| crystal | space group | experimental value | method | average volume per atom [Å3/atom] |
|---|---|---|---|---|
| ZrNiAl-type LaPdSn | - | - | DFT-r2SCAN | 24.0 |
| titanium oxybromide (TiOBr) | No. 59 | volume 18.77 Å³/atom (diffraction) | r2SCAN+D4 | 18.9 |
| cobalt monoboride (CoB) | No. 62 | volume 7.86 Å³/atom (diffraction) | DFT-PBEsol | 7.5 |
| defect chalcopyrite cadmium indium telluride | - | volume 34.10 Å³/atom (diffraction) | r2SCAN+rVV10 | 35.3 |